Simulation summary

According to PBE, a substitutional Zn dopant (site 1 of 2) in dhcp copper (x_Zn = 2.78%) has a lattice constant a of 2.567 Å, a lattice constant c of 8.438 Å, a mean distance from the doped site to its 12 nearest neighbours of 2.586 Å and a change in volume per atom of 0.321 %.

At the r2SCAN level, Hg3Zn2SeTe4 [Cm] shows a lattice constant a of 23.18 Å, a lattice constant b of 4.440 Å, a lattice constant c of 6.317 Å, a density of 7.016 g/cm³, a mean distance to the nearest neighbour of 2.655 Å and a β of the conventional cell of 105.7 °.

According to rev-vdW-DF2, SnGeO2 [P4/nmm] (-0.75% biaxial strain in the (001) plane) has a lattice constant a of 3.701 Å and a lattice constant c of 9.265 Å.

According to PBEsol, Y3In4AlN8 [C222] has a lattice constant a of 6.639 Å, a lattice constant b of 9.226 Å, a lattice constant c of 6.663 Å, a density of 7.040 g/cm³, a mean distance to the nearest neighbour of 2.246 Å and a mean distance from In to its 6 nearest neighbours of 2.349 Å.

At the PBE level, substitutional Ni on the Ti site in Sr2ZrTiO6 [I4/m] (sublattice concentration 1/4) shows a lattice constant a of 5.661 Å, a lattice constant c of 8.108 Å, a mean distance from the doped site to its 6 nearest neighbours of 1.930 Å and a change in volume per atom of -1.323 %.

At the PBEsol level, substitutional Bi on the P site (next to 6 Mn and 3 Ni) in Mn3Ni3AsP2 [P-6] (x_Bi = 25%) shows a lattice constant a of 6.037 Å, a lattice constant c of 3.503 Å, a mean distance from the doped site to its 9 nearest neighbours of 2.617 Å and a change in volume per atom of 7.770 %.

At the r2SCAN level, vacancy-ordered double perovskite Cs2SnBr6 [Fm-3m] shows a lattice constant a of 10.98 Å, a density of 4.338 g/cm³, a mean distance to the nearest neighbour of 2.908 Å and a shortest distance between two atoms of 2.630 Å. As measured, it has a = 10.79 Å (J1_1 (K2PtCl6 type), diffraction).

At the PBE level, substitutional Ti on the Bi site in BiFe2AlO6 [R3] (sublattice concentration 1/4) shows a lattice constant a of 5.204 Å, a lattice constant c of 14.09 Å, a mean distance from the doped site to its 6 nearest neighbours of 2.048 Å and a change in volume per atom of -2.312 %.

At the PBE level, Ba2H3NO6 [P-62m] shows a lattice constant a of 7.058 Å, a lattice constant c of 3.855 Å, a density of 3.870 g/cm³, a mean distance to the nearest neighbour of 1.382 Å and a mean distance from Ba to its 15 nearest neighbours of 2.980 Å. When it is measured, a = 6.907, c = 3.803 Å (150 K, diffraction).

At the PBEsol level, tetratantalum hafnium pentacarbide [C2/m] shows a lattice constant a of 10.48 Å, a lattice constant b of 3.158 Å, a lattice constant c of 7.743 Å, a density of 14.32 g/cm³, a mean distance to the nearest neighbour of 2.220 Å and a β of the conventional cell of 119.5 °.

According to PBEsol, TiPdGe [P-62m] has a lattice constant a of 6.558 Å, a lattice constant c of 3.685 Å, a density of 8.237 g/cm³, a mean distance to the nearest neighbour of 2.550 Å and a shortest distance between two atoms of 2.467 Å. Measurements on it find a = 6.603, c = 3.7 Å (X-ray diffraction).

At the PBEsol level, a (111) slab of HfIr3 (ca. 9 Å thick) shows a lattice constant a of 5.545 Å, a mean distance to the nearest neighbour of 2.718 Å and a height between the outermost atoms of 6.776 Å.